DFT results

We ran a fit to the RPA's screening (on r2SCAN's bands) on Na2SnSe3 (space group Cmc21) and found that its inverse screening length is 1.08 Å⁻¹. When NaZnVO4 (space group I-4) is calculated with r2SCAN meta-GGA, the cell volume per atom is 15.2 Å^3/atom. When KVMo2O9 (space group Cm) is calculated with HSE06 hybrid DFT, the computed smallest direct band-gap energy E_g,dir is 3.40 eV. In the lab, PNCl2 (P212121) shows a volume of 23.55 Å³/atom (diffraction). We ran r2SCAN+D4 on phosphonitrile chloride (space group Pnma) and found that its cell volume per atom is 23.2 Å^3/atom.